{"compound": "C15 YFe2", "space_group": "Fd-3m", "method": "r2SCAN meta-GGA", "highest magnetic moment on any atom [Bohr magnetons]": 2.58, "magnetization [T]": 0.86, "magnitude of the spin polarization at the Fermi level [%]": 75, "energy advantage of parallel spin alignment over the best alternative arrangement [meV per magnetic atom]": 81, "experiment": "ordered moment 1.77 μB (cubic, for Fe, from net magnetization and neutron Y moment), saturation moment per atom 0.967 μB (cubic, magnetization)"}
{"compound": "PtMgCe", "space_group": "P-62m", "method": "r2SCAN+rVV10", "remark": "the magnetic order is undecided", "highest magnetic moment on any atom [Bohr magnetons]": 0.98, "magnetization [T]": 0.21, "magnitude of the spin polarization at the Fermi level [%]": 41, "energy advantage of parallel spin alignment over the best alternative arrangement [meV per magnetic atom]": 3}
{"compound": "CrCeN2", "space_group": "Pnma", "method": "DFT (PBEsol)", "highest magnetic moment on any atom [Bohr magnetons]": 1.50, "magnetization [T]": 0.00, "magnitude of the spin polarization at the Fermi level [%]": 0.00, "energy advantage of parallel spin alignment over the best alternative arrangement [meV per magnetic atom]": -55}
{"compound": "Pd7Mn3", "space_group": "I4/mmm", "method": "r2SCAN meta-GGA", "remark": "the magnetic order is undecided", "highest magnetic moment on any atom [Bohr magnetons]": 4.21, "magnetization [T]": 0.00, "magnitude of the spin polarization at the Fermi level [%]": 0.00, "energy advantage of parallel spin alignment over the best alternative arrangement [meV per magnetic atom]": -88}
{"compound": "PtFe3N", "space_group": "Pm-3m", "method": "r2SCAN meta-GGA", "highest magnetic moment on any atom [Bohr magnetons]": 2.66, "magnetization [T]": 1.79, "magnitude of the spin polarization at the Fermi level [%]": 71, "energy advantage of parallel spin alignment over the best alternative arrangement [meV per magnetic atom]": 94, "experiment": "saturation moment per atom 1.55 μB"}
{"compound": "Mo2Ca3O7", "space_group": "Cmc2_1", "method": "HSE06 hybrid DFT", "highest magnetic moment on any atom [Bohr magnetons]": 0.98, "magnetization [T]": 0.00, "energy advantage of parallel spin alignment over the best alternative arrangement [meV per magnetic atom]": -81}
{"compound": "IrLiF5", "space_group": "C2/c", "method": "r2SCAN meta-GGA", "highest magnetic moment on any atom [Bohr magnetons]": 0.50, "magnetization [T]": 0.00, "energy advantage of parallel spin alignment over the best alternative arrangement [meV per magnetic atom]": -1}
{"compound": "O3-type NaCrS2", "space_group": "R-3m", "method": "r2SCAN meta-GGA", "remark": "the magnetic order is undecided", "highest magnetic moment on any atom [Bohr magnetons]": 2.82, "magnetization [T]": 0.49, "energy advantage of parallel spin alignment over the best alternative arrangement [meV per magnetic atom]": 0.0, "experiment": "ordered moment 3 μB (O3-type layered, rhombohedral, for Cr, quoted experimental value)"}
{"compound": "LiMo2(PO4)3", "space_group": "C2", "method": "r2SCAN+U", "highest magnetic moment on any atom [Bohr magnetons]": 1.11, "magnetization [T]": 0.00, "energy advantage of parallel spin alignment over the best alternative arrangement [meV per magnetic atom]": -5}
{"compound": "Fe4Li8O11", "space_group": "P1", "method": "r2SCAN meta-GGA", "highest magnetic moment on any atom [Bohr magnetons]": 3.81, "magnetization [T]": 0.00, "energy advantage of parallel spin alignment over the best alternative arrangement [meV per magnetic atom]": -47}
{"compound": "KCrS2", "space_group": "R-3m", "method": "r2SCAN+rVV10", "remark": "the magnetic order is undecided", "highest magnetic moment on any atom [Bohr magnetons]": 2.83, "magnetization [T]": 0.43, "energy advantage of parallel spin alignment over the best alternative arrangement [meV per magnetic atom]": 0.0, "experiment": "ordered moment 3.04 μB (powder, for Cr, neutron diffraction)"}
{"compound": "Rh2NiV", "space_group": "R-3m", "method": "r2SCAN meta-GGA", "remark": "the magnetic order is undecided", "highest magnetic moment on any atom [Bohr magnetons]": 0.50, "magnetization [T]": 0.11, "magnitude of the spin polarization at the Fermi level [%]": 11}